{"compound": "Al3In3N4As2", "space_group": "P3m1", "system": "-1.5% (0001) biaxial strain", "method": "LAK", "D(E) averaged from about 0.4 eV below to about 0.4 eV above EF [states/eV per atom]": 0.052}
{"compound": "GaBAs2", "space_group": "P3m1", "system": "at the lattice parameters of GaBP2", "method": "PBEsol", "mean NN distance [Å]": 2.113, "mean radius of the first coordination shell around the arsenic site [Å]": 2.151}
{"compound": "zinc blende ZnTe", "method": "PBE", "remark": "without LO-TO splitting", "highest optical phonon frequency at Γ [cm-1]": 171, "expt.": "highest zone-centre phonon = 177 cm⁻¹ (zinc blende, single crystal, 300 K, off-resonance Raman)"}
{"compound": "Ti2Hf2C3N", "space_group": "R-3m", "system": "+1% (0001) biaxial strain", "method": "PBEsol", "D(E) averaged from about 0.2 eV below to about 0.2 eV above EF [states/eV per atom]": 0.149, "elastic strain energy [meV/atom]": 3.826, "direction-averaged in-plane stress σip (positive for tension) [GPa]": 5.660}
{"compound": "ZnSnO2", "space_group": "Pm", "method": "BLYP", "V/N [Å³ per atom]": 16}
{"compound": "Ti3SiGe4", "space_group": "P-43m", "system": "on the lattice of Sn3SiGe4", "method": "PBE", "Voigt–Reuss–Hill shear modulus [GPa]": 7.43, "isotropic Young's modulus in the Voigt–Reuss–Hill (VRH) scheme [GPa]": 20.84, "elastic stiffness c11 [GPa]": 45.67, "elastic stiffness c12 [GPa]": 30.96, "elastic stiffness c44 [GPa]": 7.47}
{"compound": "W2TaZrSi8", "space_group": "C222", "system": "-2% uniaxial deformation along [100]", "method": "r2SCAN", "D(E) averaged from about 0.4 eV below to about 0.4 eV above EF [states/eV per atom]": 0.335}
{"compound": "Cu2PtMn3Sb3", "space_group": "P3m1", "method": "PET-OMat-S (machine-learned potential)", "V/N [Å³ per atom]": 19}
{"compound": "Al5ScN6", "space_group": "C2/m", "system": "+2% uniaxial deformation along [010]", "method": "PBEsol", "remark": "without LO-TO splitting", "highest optical phonon frequency at Γ [cm-1]": 741}
{"compound": "ε-cobalt monosilicide", "system": "+2.4% (111) biaxial strain", "method": "PBEsol", "remark": "without LO-TO splitting", "highest optical phonon frequency at Γ [cm-1]": 434, "expt.": "unstrained CoSi (B20 cubic, P213): highest zone-centre phonon = 423.4 cm⁻¹ (single crystal, 40 K, inelastic neutron scattering)"}
{"compound": "Cu2ScGaO4", "space_group": "P-3m1", "method": "PBE", "elastic stiffness c33 [GPa]": 395.5, "elastic stiffness c44 [GPa]": 24.07, "νH": 0.342, "longitudinal wave velocity of the polycrystalline aggregate [km s⁻¹]": 6.274, "polycrystalline transverse sound velocity [km s⁻¹]": 3.071, "Debye temperature from elastic wave velocities [K]": 444.9}
{"compound": "δ-Ni2Al3", "system": "+0.8% uniaxial deformation along [0001]", "method": "SevenNet-l3i5 (machine-learned potential)", "V/N [Å³ per atom]": 14}